Calculated properties

Within HSE06@PBE, AgInSeS (I2₁2₁2₁, no. 24) ((010) in-plane biaxial strain of +1%) is found to have a calculated band gap of 1.04 eV.
Within DFT-PBEsol, Pb2SbVO6 (Pmm2) (-0.5% uniaxial strain along [010]) is found to have a lattice constant a of 4.053 Å, a lattice constant b of 7.942 Å, a lattice constant c of 4.101 Å, a density of 8.593 g/cm³, a mean distance to the nearest neighbour of 2.037 Å and a shortest distance from O to its first shell of neighbours of 1.760 Å.
Within DFT-PBE, Zn₂Ta₂O₇ (C2/m, no. 12) is found to have a lowest optical phonon at the zone centre (negative if imaginary) of -66.14 cm⁻¹.
Within DFT (LDA), La₆ZnSnC₂ (P4/mmm, no. 123) is found to have a calculated band gap of 0.00 eV.
HfZr2O6 (P-3m1) was studied in DFT-r2SCAN, where its lattice constant a equals 3.587 Å, its lattice constant c equals 8.786 Å, its density equals 7.752 g/cm³ and its mean distance to the nearest neighbour equals 2.187 Å.
Fe₃Co₂Mn (P4/mmm, no. 123) (at the lattice parameters of Fe₃Co₂Pt) was studied in RPBE, where its density of states within about 0.2 eV of the Fermi level equals 0.629 states/eV per atom, its spin polarisation near the Fermi level equals -18.97 % and its largest spin moment on one atom equals 3.074 μB.
NbOF₂ (P4/mmm, no. 123) was studied in SCAN, where its volume equals 16.4 Å³/atom.
Within DFT (LDA), ordered CdS₀.₅Se₀.₅ (R3m, no. 160) is found to have a volume of 25.9 Å³/atom.
Sn₃TiS₄Se₄ (P3m1, no. 156) was studied in PBE+D3(BJ), where its shear modulus (Hill average) equals 22.32 GPa, its Young's modulus (Hill average) equals 55.55 GPa, its elastic constant C11 equals 118.0 GPa, its elastic constant C12 equals 30.79 GPa and its elastic constant C13 equals 14.22 GPa.
HfVS₄ (I4̄m2, no. 119) (at 5 gigapascals) was studied in SevenNet-0 (machine-learned potential), where its volume equals 19.1 Å³/atom.
Within HSE06@PBE, ordered MgGe₀.₅Si₀.₅O₃ (R3, no. 146) (-3.6% biaxial strain in (0001), no Poisson relaxation) is found to have a calculated band gap of 7.44 eV.
TaNiSi (F4̄3m, no. 216) was studied in DFT-PBE (remark: without LO-TO splitting), where its highest zone-center phonon equals 297 cm-1.
Experiment gives MgGeO3 (Pbca) an optical gap of 5.68 eV (polycrystal, 295 K, diffuse reflectance). magnesium metagermanate (MgGeO₃) (I4/mcm, no. 140) was studied in MS2, where its calculated band gap equals 2.46 eV.
Within EAM (force field), TaCoAl10 (R-3) (-1.6% biaxial strain in the (0001) plane) (remark: doubtful: it relaxed to a cell whose proportions differ from the given one's by over 8%) is found to have a volume of 16.0 Å³/atom.
Within PET-OMat-S (machine-learned potential), LaMn₄In₈ (I4/mmm, no. 139) is found to have a bulk modulus of 165 GPa.
Within DFT-PBE, LuYAl₂O₆ (R32, no. 155) is found to have an electron effective mass of 1.47 m_e.